Calculated properties

We ran r2SCAN+D3(BJ) on β-BeO and found that its lowest zone-center optical phonon frequency (negative if imaginary) is 185.8 cm-1, its relative permittivity ε_r (electronic contribution, averaged over directions) is 2.877, its static refractive index n(0) averaged over directions is 1.696 and its birefringence Δn (n_e − n_o) is -0.014. In the lab, BeO (bromellite, P63mc) shows a size of the birefringence of 0.015 (at 589 nm). In the lab, BeO (hexagonal, P63mc) shows a refractive index of 1.72 (at 589 nm). In the lab, BeO (wurtzite, P63mc) shows an electronic permittivity of 3.

When wurtzite SiC (ε_biax = +2.4% in the (11-20) plane) is calculated with r2SCAN+D4, the lowest zone-center optical phonon frequency (negative if imaginary) is 268.5 cm-1, the relative permittivity ε_r (electronic contribution, averaged over directions) is 6.708 and the static refractive index n(0) averaged over directions is 2.590. As measured, unstrained SiC (2H, P63mc) has a refractive index of 2.6686 (at 500 nm). As measured, unstrained SiC (P63mc) has an electronic permittivity of 6.84 (along c, long-wavelength limit of Cauchy fit to measured indices).

When Y2SiSe (space group P4/mmm) is calculated with PET-OMat-S (machine-learned potential), the lowest zone-center optical phonon frequency (negative if imaginary) is 91.30 cm-1.

When α-AgAlO2 (+3% [0001]/[11-20] shear strain) is calculated with DFT-PBEsol, the lowest zone-center optical phonon frequency (negative if imaginary) is 99.06 cm-1, the relative permittivity ε_r (electronic contribution, averaged over directions) is 6.014 and the static refractive index n(0) averaged over directions is 2.452.

We ran PET-OMat-S (machine-learned potential) on BaTiNiAs2 (space group I-4m2) and found that its lowest zone-center optical phonon frequency (negative if imaginary) is 81.69 cm-1.

When Zn6S2TeSe3 (space group P1) (-1.5% strain applied along the [001] axis) is calculated with DFT-PBEsol, the lowest zone-center optical phonon frequency (negative if imaginary) is 53.72 cm-1, the relative permittivity ε_r (electronic contribution, averaged over directions) is 7.323 and the static refractive index n(0) averaged over directions is 2.706.

When AlBrI2 (space group P-1) is calculated with PET-OMAD-S+D3(BJ) (machine-learned potential), the lowest zone-center optical phonon frequency (negative if imaginary) is 27.86 cm-1.

We ran DFT-PBEsol on CuSnO3 (space group Pnma) and found that its lowest zone-center optical phonon frequency (negative if imaginary) is -167.7 cm-1.